Computed values

[DFT-HSE06] BeCd₄Se₅ in I-4, no. 82: calculated bandgap = 2.0 eV
[DFT-r2SCAN] GaAgGeSe₄ in I-4, no. 82: calculated bandgap = 1.6 eV [expt.: GaAgGeSe4 (tetragonal): band gap 2.27 eV]
[QSGW] Ga₂SiSe in I-42d, no. 122: calculated bandgap = 2.1 eV
[HSE06+D3] ordered InSb₀.₅As₀.₅ in I-42d, no. 122: calculated bandgap = 0.5 eV [expt.: InSb0.5As0.5 (alloy, zinc blende, F-43m): band gap 0.11 eV (film, 5 K, magneto-infrared transmission)]
[DFT-r2SCAN] Nb₈Cu₂O₂₁ in C2/m, no. 12: calculated bandgap = 1.0 eV [expt.: band gap 1.65 eV (powder, UV-vis diffuse reflectance)]
[DFT-r2SCAN] SrK₂P₄O₁₂ in I-4, no. 82: calculated bandgap = 6.5 eV
[DFT-r2SCAN] Rh₄MnMg₃ in Im-3m, no. 229: calculated bandgap = 0.0 eV
[r2SCAN0] ordered Sr₀.₅Ca₀.₅O in P4/mmm, no. 123: calculated bandgap = 6.0 eV
[DFT-r2SCAN] AlNi₂Ge₃ in P-4m2, no. 115: calculated bandgap = 0.0 eV
[DFT-r2SCAN] Mo₃N₂ in R-3m, no. 166: calculated bandgap = 0.0 eV
[DD-r2SCANH with spin-orbit coupling] ZnCuAgSiTe₄ in I-4, no. 82: calculated bandgap = 0.7 eV
[DFT-HSE06] åkermanite (MgCa₂Si₂O₇): calculated bandgap = 6.3 eV [expt.: optical gap 7.0 eV (roughly, between 10 K and room temperature, from the excitation spectra of Eu²⁺)]